- MoCo2Al in P4/mmm, (110) surface plane, t_film = 7.6 Å: HISS calculated E_gap 0.00 eV
- In3GaP3Sb in Amm2: DFT (LDA) calculated E_gap 0.00 eV
- Ir5CoAl4, (110) thin film, ~8 Å thick, outermost Co replaced by Cu: HISS calculated E_gap 0.00 eV
- HfS2 in Fd-3m, (001) surface plane, t_film = 12.8 Å: DFT-HSE06 calculated E_gap 1.53 eV; vs experiment: bulk HfS2 (1T layered, P-3m1): band gap 2.0 eV